hexagonal close-packed lanthanum ((0001) plane strained biaxially by +1%) was studied in revPBE+SOC, where its electronic DOS in a window of about ±0.2 eV centered on the Fermi energy equals 1.723 states/eV per atom and its average Fermi velocity equals 3.700 10⁵ m/s.
As measured, TaC (Fm-3m) at ambient pressure has a volume of 11.04 Å³/atom (diffraction). trigonal tantalum monocarbide (space group P3m1) (under 6 GPa) was studied in DFT-PBEsol, where its V/N equals 13 A^3/atom.
Within DFT-r2SCAN, RbAlSiO4 (space group P63) (on the lattice of KAlSiO4) is found to have a CBM effective mass of 0.47 m_0.
Within BLYP, tetragonal TaRhCo₂ (space group P4/mmm) is found to have an electronic DOS in a window of about ±0.2 eV centered on the Fermi energy of 0.830 states/eV per atom and an average Fermi velocity of 3.225 10⁵ m/s.
orthorhombic CuMgPI (space group Pmm2) (under 1 GPa) was studied in DFT-r2SCAN, where its electronic DOS in a window of about ±0.2 eV centered on the Fermi energy equals 0.475 states/eV per atom and its average Fermi velocity equals 3.294 10⁵ m/s.
CdMg4O5 (space group I-4m2) (-0.8% biaxial strain in the (001) plane) was studied in SCAN, where its V/N equals 13 A^3/atom.
When HfN (Fm-3m) is measured, the volume is 11.53 Å³/atom (diffraction). Within DFT-PBE, hexagonal hafnium mononitride (space group P6₃/mmc) is found to have a V/N of 12 A^3/atom.
bunsenite (nickel(II) oxide) ((110) plane strained biaxially by -1%) was studied in DFT-PBE, where its net magnetic moment μ equals 0.9 μ_B/atom.
Within HSE06@PBE, Y2GeSiO7 (space group C2/m) (-2% uniaxial strain along [100]) is found to have a theoretical bandgap of 6.3 eV.
As measured, NbN (Fm-3m) has a C44 of 117 GPa (295 K, neutron scattering), a Poisson's ratio of 0.26 (sound velocity) and a Debye temperature of 363 K (calorimetric, heat capacity). As measured, NbN (hexagonal epsilon-NbN, P63/mmc) has a longitudinal speed of sound of 8.77 km/s (ceramic, 300 K, ultrasonic interferometry) and a transverse speed of sound of 4.91 km/s (ceramic, 300 K, ultrasonic interferometry). Within DFT-PBE, δ-niobium mononitride is found to have a single-crystal elastic constant C44 of 75.58 GPa, a ν_VRH of 0.320, a longitudinal sound velocity vl (polycrystalline) of 7.628 km s⁻¹, a polycrystalline shear wave velocity of 3.924 km s⁻¹ and an elastic Debye temperature θD of 589.7 K.
ZrHf3O8 (space group C222) was studied in DFT-PBE (remark: doubtful: it includes the strain energy of another functional's geometry), where its ΔEf equals -3.4 eV per atom.
Within PET-OMAD-S (machine-learned potential), tetragonal SiMoN₂ (space group P4/mmm) is found to have a ΔEf of 0.0 eV per atom.
Within GW (G0W0 from PBE), trigonal ordered Na₀.₇₅Li₀.₂₅S (space group P3̄m1) (+2.4% equibiaxial strain in (0001), other strain components zero) is found to have a theoretical bandgap of 3.0 eV.
Within DFT (LDA), orthorhombic RbVMnO₆ (space group Imma) is found to have a V/N of 12 A^3/atom.
Within DFT-PBEsol, Mn4Te3Se (space group R-3m) (+1.5% uniaxial strain along [0001], other dimensions held) is found to have a net magnetic moment μ of 0.0 μ_B/atom.
Within PET-OMAD-S (machine-learned potential), B27 titanium monosilicide (shear strain of +3.6% between the [010] and [100] directions) is found to have a strain-induced change in total energy of 8.157 meV per atom and a shear stress component of 5.020 GPa.